DFT results

CuSn₄ in Ccce, -1% uniaxial strain along [010] by DFT-PBEsol => V/N 23.2 A^3/atom
ordered Hg₀.₂₅Cd₀.₇₅S₀.₂₅Te₀.₇₅ in R3m by DFT (LDA) => V/N 31.2 A^3/atom
Pd₂Al in Cmc2₁ by PET-MAD-S 1.6 (machine-learned potential) => V/N 15.0 A^3/atom
BiSbSe₂Te in P2₁/m, at 2 GPa by r2SCAN+rVV10 => V/N 28.6 A^3/atom
Cs2ZrCl6 in P-3m1 by DFT (LDA) => V/N 27.2 A^3/atom; vs experiment: Cs2ZrCl6 (Fm-3m): volume = 31.31 Å³/atom (diffraction)
Ti₆Al₃C₂N in Cm, -1.2% biaxial strain in the (010) plane by MACE-MPA-0 (machine-learned potential) => V/N 13.4 A^3/atom
LaSn in P2₁/m by hybrid DFT (HSE06) => V/N 31.9 A^3/atom
Ga3AlP3Sb in R3m by PET-OMat-S (machine-learned potential) => V/N 22.9 A^3/atom
MoGeO2 in R-3m, -3% uniaxial strain along [11-20] by hybrid DFT (HSE06) => V/N 11.4 A^3/atom
In5Ga3N8 in Cm by r2SCAN+rVV10 => V/N 13.8 A^3/atom
ordered Al₀.₅Ga₀.₅N in Cm by DFT (r2SCAN) => V/N 10.9 A^3/atom
MgRuIn in Pmmm by SCAN => V/N 20.0 A^3/atom